First-principles data

* Li₂O (space group Fm3̄m, cubic), (111) in-plane biaxial strain of -1%: WC calculated minimum direct band gap 5.469 eV
* AgCl, atomically thin sheet: HSE06 calculated minimum direct band gap 3.271 eV
* CdZn₄Se₅ (space group R3m, rhombohedral): B3LYP calculated minimum direct band gap 2.214 eV [experiment: Cd0.2Zn0.8Se (alloy, zincblende, F-43m): band gap = 2.37 eV (film, 300 K, spectroscopic ellipsometry)]
* rutile GeO₂ (space group P4₂/mnm, tetragonal): HSEsol calculated minimum direct band gap 3.042 eV [experiment: band gap = 4.6 eV (rutile)]
* GaAl₂As₃ (space group P3m1, trigonal), at the lattice parameters of GaAl₂P₃: PBEsol calculated minimum direct band gap 1.711 eV
* GeSb₂S₂Te₂, atomically thin sheet: PBE calculated minimum direct band gap 0.341 eV
* CsPbBr₂I (space group P4/mmm, tetragonal), (100) in-plane biaxial strain of +0.8%: GW (G0W0@PBE) calculated minimum direct band gap 2.099 eV
* In₃Ga₂Al₃P₈ (space group Cm, monoclinic), (001) in-plane biaxial strain of -0.75%: PBE0@PBE calculated minimum direct band gap 2.798 eV
* CuSbOS (space group R3m, rhombohedral), at 8 gigapascals: PBE+U+D3 calculated minimum direct band gap 1.850 eV
* wurtzite BeTe, under uniaxial strain of +1.5% in the [112̄0] direction, other dimensions fixed: HSE06@PBE calculated minimum direct band gap 3.411 eV [experiment: unstrained BeTe (zinc blende, F-43m): smallest direct gap = 4.1 eV (300 K, optical reflection)]
* trigonal LiNbO₃, +6.75% [11̄00]/[0001] shear strain: HSE06@PBE calculated minimum direct band gap 5.329 eV [experiment: unstrained LiNbO3 (R3c): smallest direct gap = 3.8 eV (single crystal, optical absorption)]
* WMoO6 (space group Amm2), +3% uniaxial strain along [010]: GW (G0W0@PBE) calculated minimum direct band gap 2.914 eV
* Sn₂SiGeS₄Se₄ (space group C2, monoclinic): HSE06@PBE calculated minimum direct band gap 2.791 eV
* Li₂TaNbO₆ (space group R3, rhombohedral), (112̄0) in-plane biaxial strain of +0.5%: PBE calculated minimum direct band gap 3.514 eV
* SbNbC₂, atomically thin sheet, at the lattice parameters of SbVC₂: HSEsol calculated minimum direct band gap 1.906 eV
* matlockite-type BaFBr (space group P4/nmm), +2.4% uniaxial strain along [110]: PBE calculated minimum direct band gap 4.861 eV [experiment: unstrained BaFBr (P4/nmm): optical gap = 7.6 eV (excitation spectrum threshold)]
* GeSb₂Te₄ (space group R3m, rhombohedral): HSE03 (remark: doubtful: the step to a band edge, which was taken from another method's bands, may not hold here) calculated minimum direct band gap 0.267 eV
* Cd₃S₂Se (space group I4̄m2, tetragonal): PBEsol calculated minimum direct band gap 0.772 eV
* SrCd₂P₂ (space group P3̄m1, trigonal): HSE06 calculated minimum direct band gap 1.662 eV [experiment: band gap = 1.29 eV (a direct gap, at 298 K, by photoluminescence, on a powder)]
* InBN₂ (space group Aem2, orthorhombic): LDA calculated minimum direct band gap 2.022 eV
* SrMg₂Sb₂ (space group P3̄m1, trigonal): WC calculated minimum direct band gap 1.507 eV
* ZrPtS4 (space group C2/m): HSE06@PBE calculated minimum direct band gap 1.530 eV
* ZrS2, sheet: LDA calculated minimum direct band gap 1.535 eV
* hexagonal BN, under uniaxial strain of -2.4% in the [112̄0] direction: B3LYP calculated minimum direct band gap 5.279 eV [experiment: BN (hexagonal layered, P63/mmc): smallest direct gap = 6.36 eV (film, 300 K, photocurrent excitation spectroscopy)]